First-principles data

Task: estimate the DFT (r2SCAN) result for hcp nickel (remark: without LO-TO splitting).
Answer: top zone-centre optical mode 292 1/cm

Task: estimate the PET-MAD-S 1.6 (machine-learned potential) result for NiCu2Al [F-43m] (at 1.5 GPa) (remark: without LO-TO splitting).
Answer: top zone-centre optical mode 323 1/cm

Q: What does PET-OMAD-S (machine-learned potential) give for ZrSiC2 [Pm, No. 6] (remark: without LO-TO splitting)?
A: The top zone-centre optical mode is 845 1/cm.

Q: What does GFN1-xTB (tight binding) give for ordered Sn0.125Si0.875 [Amm2, No. 38] (remark: without LO-TO splitting)?
A: The top zone-centre optical mode is 459 1/cm.

Task: estimate the SevenNet-l3i5 (machine-learned potential) result for WFe2B3 [Amm2, No. 38] (remark: without LO-TO splitting).
Answer: top zone-centre optical mode 708 1/cm

Q: What does r2SCAN+rVV10 give for PdSeS [P21/c] (+1% uniaxial strain along [001], other dimensions held) (remark: without LO-TO splitting)?
A: The top zone-centre optical mode is 444 1/cm.

Task: estimate the Stillinger-Weber (force field) result for zinc telluride [P6_3mc, No. 186] (remark: without LO-TO splitting).
Answer: top zone-centre optical mode 280 1/cm
Experimentally, ZnTe (zinc blende, F-43m) has a highest zone-centre phonon of 177 cm⁻¹ (single crystal, 300 K, off-resonance Raman).

Task: estimate the DFT (PBEsol) result for rutile tin dioxide [P4_2/mnm, No. 136] (remark: without LO-TO splitting).
Answer: top zone-centre optical mode 733 1/cm
In experiments on SnO2 (P42/mnm), the highest zone-centre phonon is 779.5 cm⁻¹ (rutile, powder, 80 K, Raman spectroscopy).